Calculated properties

ordered TaW₀.₈Mo₀.₂ in P4/mmm, No. 123 was studied in PET-OMat-S (machine-learned potential), where its bulk elastic modulus equals 234 GPa.

zinc germanate in R-3, No. 148 (-3% axial strain in the [0001] direction) was studied in PET-OMAD-S+D3(BJ) (machine-learned potential) (remark: without LO-TO splitting), where its ω_max(Γ) equals 788 cm⁻¹. As measured, unstrained Zn2GeO4 (R-3) has a highest zone-centre phonon of 802 cm⁻¹ (micro-Raman).

Ca2LaInS4 in Imma (Imma order with 46% unlike pairs) was studied in PET-OMat-S+D3(BJ) (machine-learned potential), where its E_form equals -1.9 eV per atom.

Within SevenNet-0 (machine-learned potential), Sc₂SbPO₆ in R3m, No. 160 (remark: without LO-TO splitting) is found to have an ω_max(Γ) of 704 cm⁻¹.

Within TPSSh, ordered Ga₀.₅Al₀.₅BAs₂ in P1, No. 1 (remark: doubtful: it includes the strain energy of another functional's geometry) is found to have an energy relative to the Amm2 ordering of 17.88 meV atom⁻¹.

Within PBEsol+SOC, cadmium oxide in P4₂/mmc, No. 131 is found to have a mean density of states in a window of roughly ±0.2 eV centred on EF of 0.136 states/eV per atom.

Within r2SCAN, Al₆P₃AsSb₂ in P3m1, No. 156 (cell parameters taken from Ga₆P₃AsSb₂) is found to have an average nearest-neighbor distance of 2.425 Å and an average Al-site bond length (4 nearest neighbors) of 2.482 Å.

Within r2SCAN, Y₂Pd₂In in P4/mbm, No. 127 is found to have a mean density of states in a window of roughly ±0.2 eV centred on EF of 0.474 states/eV per atom.

Within EAM (force field), WPd₇ in Fm-3m, No. 225 is found to have a polycrystalline shear modulus in the Voigt-Reuss-Hill approximation of 39.80 GPa, a Hill-averaged Young's modulus of 110.7 GPa, a stiffness matrix element C11 of 192.8 GPa, a stiffness matrix element C12 of 154.8 GPa, a stiffness matrix element C44 of 64.94 GPa and a Poisson's ratio from the Hill-averaged bulk and shear moduli of 0.390.

Within PBEsol, grumiplucite (HgBi2S4) in C2/m is found to have an E_form of -0.4 eV per atom.

Within PBEsol, ordered PbS₀.₂₅Se₀.₇₅ in C2/m, No. 12 is found to have an E_form of -0.5 eV per atom.

Within BEEF-vdW, ordered Ba₀.₅Sr₀.₅ZrO₃ in R3m, No. 160 (remark: doubtful: the result may have an error that comes from the set-up or the analysis) is found to have an electron effective mass m* of 0.56 m_e.

Zr3Ga3Al2 in Pmmm was studied in r2SCAN+SOC, where its E_form equals -0.6 eV per atom.

Within MACE-MPA-0 (machine-learned potential), Mn₇InN₂ in P4/mmm, No. 123 is found to have an atomic volume of 11 Å^3/atom.

Within SCAN+rVV10, Rb₂NaNF₆ in Fm-3m, No. 225 (remark: doubtful) is found to have a directional harmonic mean hole mass ⟨1/mh*⟩⁻¹ of 6.771 m_e.

Y₄BiS₃ in I4/mmm, No. 139 was studied in r2SCAN, where its E_form equals -1.9 eV per atom.